According to PBE, the lithium copper chloride LiCuCl2 (space group R-3m) (P = 12 GPa) has a volume of 14.2 Å³/atom.
In the lab, ZnS (F-43m) shows a volume of 19.09 Å³/atom (diffraction). According to CHGNet 0.3.0 (machine-learned potential), zinc-blende ZnS (space group F-43m) has a volume of 20.2 Å³/atom.
According to PBE, the zinc scandium lead oxide ZnSc2PbO6 (space group P-6m2) has a volume of 13.0 Å³/atom.
According to PBEsol, Ga6ZnSiN8 (space group Pm) (P = 3 GPa) has a volume of 10.9 Å³/atom.
At the PBE level, Fe2CoNi (space group P4/mmm) shows a volume of 11.5 Å³/atom.
At the PBE level, the europium nickel arsenide EuNi2As2 (space group I4/mmm) shows a volume of 17.1 Å³/atom.
In the lab, HfO2 (P21/c) at ambient pressure shows a volume of 11.53 Å³/atom (diffraction). At the PET-MAD-S 1.6 (machine-learned potential) level, monoclinic HfO2 (space group P21/c) (at 6 GPa) shows a volume of 11.2 Å³/atom.
At the MACE-MPA-0 (machine-learned potential) level, ZrFe2C (space group Fm-3m) shows a volume of 11.3 Å³/atom.
According to PBE+D3(BJ), Pt3NbS6Se2 (space group P2/m) (-3% isotropic strain within the (100) plane) has a volume of 18.3 Å³/atom.
According to PET-OMAD-S (machine-learned potential), PbGe7 (space group P3m1) has a volume of 24.9 Å³/atom.
Experiment gives In (I4/mmm) a volume of 26.02 Å³/atom (diffraction). According to PBE, In (space group P63/mmc) has a volume of 27.1 Å³/atom.
As measured, AgAl (R-3m) at ambient pressure has a volume of 17.18 Å³/atom (diffraction). According to PET-OMAD-S (machine-learned potential), AgAl (space group Cmmm) (at 5 GPa) has a volume of 15.7 Å³/atom.
According to PBE, the calcium manganese telluride CaMnTe2 (space group C2/m) (uniaxial strain ∥ [010]: -1.5%) has a volume of 28.3 Å³/atom.
According to MACE-MPA-0 (machine-learned potential), Ge3C (space group P3m1) has a volume of 18.7 Å³/atom.
According to MACE-MPA-0 (machine-learned potential), the Th-Ir-In compound ThIrIn (space group P-62m) has a volume of 22.9 Å³/atom.
According to PBEsol, Ge2HfNbO6 (space group I4mm) (P = 6 GPa) has a volume of 12.7 Å³/atom.
At the PET-OMAD-S (machine-learned potential) level, Al2PBi (space group R3m) shows a volume of 25.5 Å³/atom.
As measured, Cr3B4 (Immm) has a volume of 8.20 Å³/atom (diffraction). According to LDA, the chromium boride Cr3B4 (space group Immm) has a volume of 7.6 Å³/atom.
At the PET-MAD-S 1.6 (machine-learned potential) level, ordered AuCl0.5I0.5 (space group P3m1) shows a volume of 30.1 Å³/atom.
In the lab, Cu2S (P43212) shows a volume of 15.02 Å³/atom (diffraction). At the PBE level, the copper sulfide Cu2S (space group Fm-3m) shows a volume of 14.6 Å³/atom.
According to LDA, ordered InP0.25As0.75 (space group P3m1) has a volume of 26.6 Å³/atom.
At the PBE+D3(BJ) level, the hafnium zirconium tin sulfide HfZrSnS6 (space group P3m1) shows a volume of 21.9 Å³/atom.
At the r²SCAN level, ordered Mg0.5Zn0.5O (space group R-3m) (uniaxial strain ∥ [0001]: -1.5%) shows a volume of 9.4 Å³/atom.
According to r²SCAN, the hafnium niobium carbide Hf3Nb3C4 (space group P3m1) (P = 5 GPa) has a volume of 13.9 Å³/atom.
At the AM05 level, GeSb2Se4 (space group I-4m2) shows a volume of 25.5 Å³/atom.
According to PBE+D3(BJ), ZrSSe (space group P3m1) (remark: doubtful) has a volume of 23.1 Å³/atom.
Experimentally, K2PdCl4 (P4/mmm) has a volume of 28.77 Å³/atom (diffraction). According to PET-MAD-S 1.6 (machine-learned potential), the potassium palladium chloride K2PdCl4 (space group P4/mmm) has a volume of 29.1 Å³/atom.
At the rev-vdW-DF2 level, Ti4S3Se4Te (space group P3m1) shows a volume of 21.5 Å³/atom.
In experiments on RuSn2 (I4/mcm), the volume is 19.37 Å³/atom (diffraction). According to SevenNet-l3i5 (machine-learned potential), the Ru-Sn compound RuSn2 (space group P42/mnm) has a volume of 24.1 Å³/atom.
When HfGeO4 (I41/a) is measured, the volume is 10.34 Å³/atom (diffraction). At the PET-MAD-S 1.6 (machine-learned potential) level, HfGeO4 (space group P-4m2) shows a volume of 10.6 Å³/atom.
At the PET-OMat-S (machine-learned potential) level, the molybdenum chromium germanide MoCr2Ge6 (space group C222) shows a volume of 14.6 Å³/atom.
At the PBEsol level, the Mn-Fe-Co compound Mn2FeCo (space group Pmm2) (uniaxial strain ∥ [001]: -2%) (remark: doubtful) shows a volume of 9.9 Å³/atom.